Task: estimate the PBEsol result for a Ca$_{K}$ center (12-fold site) in tetrapotassium decachloro-μ-oxodiruthenate (space group I4/mmm) (dopant: Ca, 25%).
Answer: c-axis length 16.91 Å and relative variation of the volume per atom -1.243 %

Task: estimate the r²SCAN result for ytterbium dirhodium disilicide (space group I4/mmm) (remark: doubtful).
Answer: c-axis length 9.936 Å
In experiments on it, a = 4.007, c = 9.862 Å.

Task: estimate the HSE06 result for an Au$_{V}$ center in scheelite lutetium vanadate (1 of 4 replaced).
Answer: c-axis length 10.88 Å, average distance from the impurity site to the 4 nearest atoms 1.953 Å and relative variation of the volume per atom 0.715 %

Task: estimate the r²SCAN result for a N$_{O}$ center (1-fold site) in O$_{3}$PbV (space group P4mm) (dopant: N, 16.7%) (remark: doubtful).
Answer: c-axis length 4.674 Å and average nearest-neighbor distance at the doped site 1.630 Å